formula  symmetry  system  method  remark  result  expt.
Zr2O  P-3m1  -  r2SCAN meta-GGA  -  density 6.83 g/cm³; energy above competing phases 73 meV/atom; cohesive energy 6.65 eV/atom; states at Fermi level 0.28 per eV per atom  -
LiTi2N  No. 194  -  r2SCAN meta-GGA  -  net moment 0.00 μB/atom  -
AgInTeSe  No. 24  temperature: 300  DFT (PBEsol)  -  share of the heat-carrying phonons' scattering that is by four-phonon collisions at 300 K by the Boltzmann equation in PBEsol 31.5 %; free path beyond which half of the heat is carried at 300 K by the Boltzmann equation in PBEsol 66.0 nm  -
leucophanite (NaCaBeSi2O6F)  -  -  DD-RSH-CAM  -  computed band gap 10.03 eV  -
ScPt2Si  Pnma  -  linear response in r²SCAN  -  electron-phonon coupling λ in r2SCAN 0.352  -
LuCuW2O8  No. 13  -  HSE06 hybrid DFT  -  computed band gap 2.01 eV  -
Mg3MoO6  No. 146  -  r²SCAN+rVV10, for one domain at 0 K  -  size of the longitudinal piezoelectric coefficient d along c 2.6 pC/N  -
K2NiF4-type Ba2PbO4  -  -  r2SCAN meta-GGA  -  computed band gap 1.75 eV  band gap 1.45 eV (powder, diffuse reflectance)
Ba2Ag2Sn  No. 15  -  r²SCAN+rVV10  -  energy of formation -0.49 eV/atom  -
Ba3Al2Sb4  No. 62  gap: own, wavelength: 589, thickness: 500  r²SCAN with independent particles and HSEsol's gap, at long wavelengths  -  long-wave refractive index by independent particles 3.237; long-wave birefringence by independent particles 0.120  -
α-quartz BeF2  P3121  (20-21) surface  r2SCAN meta-GGA  -  surface energy 0.82 J/m2  -
Ba5Ir6O18  Im-3  (100) surface  r2SCAN meta-GGA  perhaps lowered by a distortion  surface energy 0.93 J/m2  -